Calculated properties

- CsYSTe (R3m): DFT-HSE06 (remark: without LO-TO splitting) highest phonon wavenumber at q = 0 (without LO–TO splitting) 234 cm^-1
- NiAs-type AuSn: PBEsol+SOC average volume per atom 22.3 Å³ per atom; vs observed: volume = 22.35 Å³/atom (diffraction)
- ZrMn2As2 (I4/mmm): MACE-MPA-0 (machine-learned potential) (remark: doubtful: it relaxed to a cell whose proportions differ from the given one's by over 8%) frequency of the lowest Γ-point optical mode (negative values denote imaginary frequencies) 91.07 cm^-1
- monoclinic CaBiS2Br (C2/m, monoclinic): MS-B86bl average volume per atom 29.2 Å³ per atom
- cubic TiOs2Si (Fm-3m, cubic): DFT-HSE06 (remark: doubtful) calculated direct gap Eg,dir 1.334 eV
- tetragonal ordered Sr1.5Ca0.5Mg (P4/mmm, tetragonal), same cell size and shape as Ba3CaMg2: DFT-PBEsol (remark: doubtful) Drude plasma energy ħω_p along the c axis 2.969 eV
- orthorhombic IrAgIn2 (Pmmm, orthorhombic), same cell size and shape as IrRhIn2: SOGGA calculated E_gap 0.00 eV
- orthorhombic AuSb2 (Pnnm, orthorhombic): DFT-HSE06 N(E) within ~0.2 eV of EF 0.403 states/eV per atom